Calculated properties

- ScIn3O6 (R3), -3% uniaxial strain along [0001], other dimensions held: DFT (PBEsol) average nearest-neighbor distance ⟨dNN⟩ 2.087 Å, minimum first-shell distance around In 2.109 Å, distance from indium to the furthest atom in its first coordination sphere 2.257 Å
- rock-salt SrO: DFT (PBE) atomic volume 17 Å^3/atom; vs measured: volume 17.01 Å³/atom (diffraction)
- TaP (tantalum phosphide) (P6₃/mmc), pressurized to 7.5 GPa: DFT (PBE) D(E) averaged from about 0.2 eV below to about 0.2 eV above EF 0.333 states/eV per atom, ⟨vF⟩ 3.909 10⁵ m/s
- NbPtNi (Imm2): DFT (PBEsol) formation energy per atom -0.5 eV atom⁻¹
- ordered AlSe₀.₇₅S₀.₂₅ (P3m1), (0001) biaxial strain, ε = +0.8%: MACE-MPA-0+D3(BJ) (machine-learned potential) energy difference ΔE with respect to the unstrained lattice 1.076 meV atom⁻¹, average in-plane normal stress (+ tensile, − compressive) 0.870 GPa
- SiO₂ (P3₁21), (0001) biaxial strain, ε = +3.6%: GW (G0W0 from PBE) computed Eg 8.8 eV; vs measured: unstrained SiO2 (quartz, P3121): band gap 9.0 eV (approximate)
- Heusler Co₂VSi: DFT-LDA theoretical density 7.648 g cm⁻³, average nearest-neighbor distance ⟨dNN⟩ 2.403 Å, unit-cell edge length a 5.551 Å, average V-site bond length (8 nearest neighbors) 2.403 Å; vs measured: a = 5.657 Å (Heusler)
- CaPbTi₂O₆ (calcium lead titanium oxide) (P4mm), -0.75% [110] uniaxial strain: DFT (PBE) (remark: doubtful) effective mass of electrons 0.92 m_e